Computed values

molybdenum disulfide (MoS₂), Re_Mo defect in a sheet, Re doping level: 14.3% by PBEsol -> work function 4.06 eV
TiSnSe4 (space group P2/m), sheet, 4 layers by LDA -> work function 5.98 eV
CoCuSi₂ (100) (space group Pmn2₁, No. 31), 8.5-Å-thick slab by PBEsol -> work function 4.78 eV
VP, (10-10) film, about 8 Å thick, with Se for the outermost P by LDA (remark: doubtful) -> work function 4.53 eV
ytterbium telluride (YbTe), (001) thin film, thickness ~12 Å, Cd replacing the outermost Yb atoms by HSEsol (remark: doubtful: this k-mesh is coarse for a metal) -> work function 5.30 eV
Zn₃SiSe (space group P3m1, No. 156), two-dimensional (2D) nanosheet, number of layers: 2 by r2SCAN+D3(BJ) (remark: doubtful) -> work function 4.67 eV
rutile vanadium dioxide (001) (space group P4₂/mnm, No. 136), 4.3-Å-thick slab by PBEsol -> work function 4.99 eV [measured: VO2 (P21/c): work function 4.81 eV]
titanium digermanide (TiGe₂), (010) thin film, thickness ~11 Å, Al replacing the outermost Ge atoms by LDA -> work function 4.59 eV
Li3ZnSn (space group R3m), (11-20) surface, 4.6 Å film by PBE -> work function 3.47 eV
Si₂CGe (112̄0) (space group R3m, No. 160), 7.0-Å-thick slab by PBEsol -> work function 4.68 eV
NbWGeSi₃ (010) (space group Amm2, No. 38), 9.2-Å-thick slab by PBEsol -> work function 4.29 eV
anatase-type tin dioxide (001), 15.6-Å-thick slab by PBEsol (remark: doubtful: the k-mesh, or the interpolation on it, may be too coarse) -> work function 6.10 eV [measured: SnO2 (rutile, P42/mnm): work function 4.9 eV (nominal, varies with doping and surface)]
Ru, (10-10) film, about 12 Å thick by PBE -> work function 4.79 eV
3R graphite (carbon), two-dimensional (2D) nanosheet, number of layers: 4 by rVV10 (remark: doubtful) -> work function 4.33 eV [measured: C (graphene, P63/mmc): work function 4.34 eV (monolayer, film)]
Zr₂TaC₂N (001) (space group I4/mmm, No. 139), 6.8-Å-thick slab by r2SCAN -> work function 2.96 eV
ScInN2 (space group R-3m), (11-20) surface, 8.2 Å film by r2SCAN -> work function 4.28 eV